First-principles data

1. tetragonal VTaK2O6 (#123), at 4 GPa: GGA-PBEsol (remark: doubtful: the gap is so narrow that the bands may be crossed or inverted) theoretical minimum direct band gap 0.698 eV
2. InGa2Al3Sb6 (Pm): DFT-LDA theoretical minimum direct band gap 0.443 eV
3. cubic WCaSr2O6: LDA (VWN) theoretical minimum direct band gap 2.803 eV; vs experiment: WCaSr2O6 (double perovskite, P21/c): band gap = 3.51 eV (powder, optical gap quoted from earlier work)
4. zinc-blende BP (F-43m), +2.25% biaxial strain in the (001) plane: GW (G0W0 from PBEsol) theoretical minimum direct band gap 3.929 eV; vs experiment: BP (F-43m): smallest direct gap = 4.25 eV (film, photo- and electroreflectance)
5. MgZn5O6 (P3m1), -1% uniaxial strain along [1-100]: HSE06@PBE theoretical minimum direct band gap 2.791 eV
6. cubic ordered Ti0.5Hf0.5O2 (#216), on the lattice of GeHfO4: GGA-PBEsol theoretical minimum direct band gap 4.377 eV
7. alpha-B (R-3m): PBE0@PBE theoretical minimum direct band gap 2.932 eV; vs experiment: B (amorphous): smallest direct gap = 2.08 eV (298 K, onset of direct absorption, tentative assignment, 0.37 um film, optical absorption)
8. 4H-SiC: GGA-PBEsol theoretical minimum direct band gap 3.259 eV; vs experiment: SiC (3C, F-43m): smallest direct gap = 6.0 eV (298 K)
9. Ge5SiN8 (F-43m), +4.5% uniaxial strain along [111]: HSE06@PBE theoretical minimum direct band gap 2.838 eV
10. orthorhombic perovskite TiBaO3, +2% biaxial strain in the (100) plane: r2SCANh theoretical minimum direct band gap 4.203 eV; vs experiment: unstrained TiBaO3 (P4mm): smallest direct gap = 3.05 eV (298 K, optical absorption)
11. Ag8O3S (P-42m): PBEsol0 theoretical minimum direct band gap 2.123 eV
12. SiO2 (P6222): HSE06@PBE theoretical minimum direct band gap 7.642 eV; vs experiment: SiO2 (P42/mnm): optical gap = 8.75 eV (single crystal, 290 K, optical absorption threshold)
13. chalcopyrite GaCuTe2: GGA-PBE theoretical minimum direct band gap 0.203 eV; vs experiment: band gap = 1.23 eV (chalcopyrite)
14. tetragonal TiHfPb2O6 (#123): HSE03 theoretical minimum direct band gap 2.611 eV
15. Rb2TeCl3Br3 (R3m), +4.5% uniaxial strain along [11-20], other dimensions held: GGA-PBEsol theoretical minimum direct band gap 2.420 eV
16. rhombohedral NaHNb2O6 (#146): AM05 theoretical minimum direct band gap 2.878 eV